First-principles data

A substitutional Sn impurity at the Al site (site 3 of 4) in Al4TeSeS2 [P3m1, trigonal] (sublattice concentration 1/16) was studied in PBE+D3(BJ), where its substitution energy equals 1.62 eV. monoclinic TiO was studied in DFT-PBEsol, where its minimum distance between any two atoms equals 1.971 Å. Within SevenNet-l3i5 (machine-learned potential), Zn2SnGeO6 [R3, rhombohedral] is found to have a c44 of 15.81 GPa and a Poisson's ratio (Hill) of 0.386. Within LAK, wurtzite AlP (10-10) [P63mc, hexagonal] (film thickness 16.7 Å) is found to have an electron affinity χ of 3.65 eV. Within revTPSS, a (100) film of CsHF2 (about 9 Å thick (on the ordered crystal's own axes), with Br for the outermost F) is found to have a theoretical E_g of 4.52 eV. θ-Al2O3 (001) (film thickness 21.9 Å) was studied in PBE+D3, where its ionization potential equals 6.57 eV. Within optB86b-vdW, a neutral Mo-on-Ta antisite in TaMoS4 [P-6m2] (24-atom cell) is found to have a density of states within about 0.4 eV of the Fermi energy of 0.283 states/eV per atom. CsTlClI (110) [P4mm, tetragonal] (film thickness 10.2 Å) was studied in DFT-PBEsol, where its nearest-neighbor distance averaged over all atoms equals 3.133 Å, its z_max − z_min of the slab's atomic positions equals 6.825 Å and its minimum distance between any two atoms equals 2.831 Å. Within DFT-PBEsol, GaAlAsP [Pmc21, orthorhombic] is found to have a V/N of 21.5 Å³ per atom. Within DFT-r2SCAN, TiMo [Cmmm, orthorhombic] is found to have a V/N of 15.8 Å³ per atom. Within WC, O substituting for N (next to 3 Nb and 3 Ta) in TaNb3N4 [P-6m2] (1 in 16) is found to have a density of states within about 0.4 eV of the Fermi energy of 0.174 states/eV per atom. Sn7Ge3Si2 [P3m1, trigonal] was studied in PET-MAD-S 1.6 (machine-learned potential), where its c44 equals 22.19 GPa, its Poisson's ratio (Hill) equals 0.284 and its theoretical Vickers hardness (H_v, empirical model) equals 3.763 GPa. Within PBE+D3, GaAlS3 (001) [C2/m, monoclinic] (film thickness 20.3 Å) is found to have a theoretical E_g of 1.60 eV. In experiments on ZnO (F-43m), the band gap is 3.27 eV (zinc blende). Within HSE06@PBE, ZnO [F-43m, cubic] is found to have a theoretical E_g of 2.44 eV. InGa3N2As2 [Pm, monoclinic] was studied in PET-OMat-S (machine-learned potential), where its V/N equals 18.2 Å³ per atom. As measured, BP (F-43m) has a smallest direct gap of 4.25 eV (film, photo- and electroreflectance). The (11-20) surface of wurtzite BP [P63mc] (9.5 Å film) was studied in HSEsol, where its theoretical minimum direct band gap equals 2.402 eV.